Computed values

ordered Ge$_{0.25}$Si$_{0.75}$C (No. 156) | GGA-PBEsol | lattice constant a: 3.123 Å | lattice constant c: 10.22 Å
ZnBe$_3$Te$_4$ (No. 160), Ag replacing Be (site 1 of 3), substitution level 1/12 | GGA-PBEsol | lattice constant a: 4.066 Å | lattice constant c: 40.21 Å | mean distance from the doped site to its 4 nearest neighbours: 2.662 Å | change in volume per atom: 1.855 %
ilmenite-type zinc metatitanate, Sn replacing Ti, substitution level 1/8 | r²SCAN | lattice constant a: 5.101 Å | lattice constant c: 13.91 Å | mean distance from the doped site to its 6 nearest neighbours: 2.066 Å | change in volume per atom: 1.446 %
HfScSi (No. 194) | GGA-PBEsol | lattice constant a: 4.662 Å | lattice constant c: 5.738 Å | density: 7.736 g/cm³ | mean distance to the nearest neighbour: 2.751 Å | shortest distance between two atoms: 2.691 Å
Zr$_2$GeSiO$_8$ (No. 35) | GGA-PBE | lattice constant a: 6.507 Å | lattice constant b: 6.558 Å | lattice constant c: 6.138 Å
ordered Cd$_{0.5}$Zn$_{0.5}$Se (No. 156) | LDA | lattice constant a: 4.073 Å | lattice constant c: 6.751 Å
RuTiPb$_2$O$_6$ (No. 87), F replacing O (site 1 of 2), 16.7% F-doped | GGA-PBEsol | lattice constant a: 5.689 Å | lattice constant c: 7.870 Å | mean distance from the doped site to its 2 nearest neighbours: 2.217 Å | change in volume per atom: 5.423 %
MoReO$_6$ (No. 99) | GGA-PBEsol | lattice constant a: 5.328 Å | lattice constant c: 3.806 Å
PtSn$_3$S$_7$Se (No. 160), As replacing Se, substitution level 1/4 | r²SCAN | lattice constant a: 7.469 Å | lattice constant c: 17.58 Å | mean distance from the doped site to its 3 nearest neighbours: 2.676 Å | change in volume per atom: 0.512 %
TiNbO4 (I-4m2) | GGA-PBEsol | lattice constant a: 3.904 Å | lattice constant c: 9.560 Å | density: 4.668 g/cm³ | mean distance to the nearest neighbour: 1.988 Å | shortest distance between two atoms: 1.988 Å
Si$_4$C$_3$Ge (No. 8), As replacing C (site 2 of 3), 8.33% As-doped | GGA-PBE | lattice constant a: 12.65 Å | lattice constant b: 3.242 Å | lattice constant c: 5.913 Å | mean distance from the doped site to its 4 nearest neighbours: 2.397 Å | change in volume per atom: 4.243 %
baddeleyite titanium dioxide | GGA-PBEsol | lattice constant a: 4.783 Å | lattice constant b: 4.864 Å | lattice constant c: 5.004 Å | density: 4.628 g/cm³ | mean distance to the nearest neighbour: 1.911 Å | β of the conventional cell: 100.0 ° [experiment: density 4.72 g/cm³ (akaogiite)]
rhombohedral cesium cadmium fluoride (R-3m, No. 166), Au atom occupying a Cd lattice site, under +3% of biaxial strain in the (111) plane (on the ordered crystal's own axes), 25% Au | GGA-PBE | lattice constant a: 6.642 Å | lattice constant c: 7.805 Å | mean distance from the doped site to its 6 nearest neighbours: 2.333 Å | change in volume per atom: 1.424 %
CoRh (No. 187) | GGA-PBE | lattice constant a: 2.663 Å | lattice constant c: 4.205 Å | density: 10.41 g/cm³ | mean distance to the nearest neighbour: 2.605 Å | shortest distance between two atoms: 2.605 Å
GeSb$_2$STe$_3$ (No. 160) | r2SCAN+rVV10 | lattice constant a: 4.152 Å | lattice constant c: 41.00 Å
GeBiSb$_3$Te$_7$ (No. 156), Si replacing Sb (site 3 of 3), substitution level 1/9 | rev-vdW-DF2 | lattice constant a: 4.291 Å | lattice constant c: 23.63 Å | mean distance from the doped site to its 6 nearest neighbours: 2.970 Å | change in volume per atom: -1.537 %
ordered GaAs$_{0.25}$Sb$_{0.75}$ (No. 160), S replacing As, substitution level 1/4 | GGA-PBE | lattice constant a: 4.337 Å | lattice constant c: 42.10 Å | mean distance from the doped site to its 4 nearest neighbours: 2.591 Å | change in volume per atom: 0.451 %
Mg2CdZn3S6 (P3m1) | GGA-PBE | lattice constant a: 3.962 Å | lattice constant c: 19.52 Å
Sb2S3 (R-3m) | PBE+D3(BJ) | lattice constant a: 3.880 Å | lattice constant c: 27.16 Å | density: 4.779 g/cm³ | mean distance to the nearest neighbour: 2.705 Å | mean spacing of the layers: 9.055 Å [experiment: Sb2S3 (stibnite, Pnma): density 4.5 g/cm³ (printed as specific gravity)]
beta-Si3N4 (P63/m), Ce substituting for Si, 1 in 12 | GGA-PBE | lattice constant a: 7.854 Å | lattice constant c: 2.995 Å | mean distance from the doped site to its 4 nearest neighbours: 2.131 Å | change in volume per atom: 6.662 %
WTaS$_2$Se$_2$ (No. 156) | rev-vdW-DF2 | lattice constant a: 3.310 Å | lattice constant c: 12.61 Å
ordered Ge$_{1.5}$Si$_{1.5}$N$_4$ (No. 146), O replacing N (next to 3 Si), substitution level 1/16 | GGA-PBEsol | lattice constant a: 9.439 Å | lattice constant c: 5.772 Å | mean distance from the doped site to its 3 nearest neighbours: 1.879 Å | change in volume per atom: 1.585 %
SnSSe (No. 11) | PBE+D3(BJ) | lattice constant a: 5.926 Å | lattice constant b: 3.758 Å | lattice constant c: 6.493 Å
LiBC (P63/mmc) | GGA-PBE | lattice constant a: 2.751 Å [experiment: a = 2.751, c = 7.055 Å (hexagonal layered, ordered B-C layers, 300 K, x-ray powder diffraction)]
AgInS$_2$ (silver indium sulfide) (No. 43), Zn replacing Ag, -1% (110) epitaxial strain, dopant fraction 1/8 | GGA-PBEsol | lattice constant a: 8.122 Å | lattice constant b: 8.282 Å | lattice constant c: 11.23 Å | mean distance from the doped site to its 4 nearest neighbours: 2.358 Å | change in volume per atom: -0.142 %
MoWSe$_3$Te (No. 156), vanadium replacing W, substitution level 1/4 | PBE+D3(BJ) | lattice constant a: 3.337 Å | lattice constant c: 12.82 Å | mean distance from the doped site to its 6 nearest neighbours: 2.496 Å | change in volume per atom: -0.768 %
wurtzite AlAs (P63mc) | LDA | lattice constant a: 3.982 Å | lattice constant c: 6.548 Å
Rh$_2$MnO$_4$ (No. 141) | r²SCAN | lattice constant a: 6.097 Å | lattice constant c: 8.612 Å
ScBi2FeO6 (R3), Mn substituting for Fe, 1 in 4 | GGA-PBEsol (remark: not the ground state) | lattice constant a: 5.628 Å | lattice constant c: 14.06 Å | mean distance from the doped site to its 6 nearest neighbours: 2.030 Å | change in volume per atom: -0.214 %
BiScSb$_2$Te$_6$, two-dimensional crystal | r²SCAN | lattice constant a: 4.274 Å | lattice constant b: 7.497 Å | height between the outermost atoms: 7.352 Å
CoV$_2$O$_6$ (cobalt metavanadate) (No. 12), Ti replacing vanadium, substitution level 1/6 | GGA-PBEsol (remark: doubtful: this method may have relaxed the cell to another structure than the given one) | lattice constant a: 9.873 Å | lattice constant b: 3.230 Å | lattice constant c: 7.060 Å | mean distance from the doped site to its 4 nearest neighbours: 1.844 Å
CdPb$_2$S$_2$Se (No. 156), Bi replacing Cd, substitution level 1/4 | GGA-PBE | lattice constant a: 4.192 Å | lattice constant c: 10.34 Å | mean distance from the doped site to its 6 nearest neighbours: 2.919 Å | change in volume per atom: 1.981 %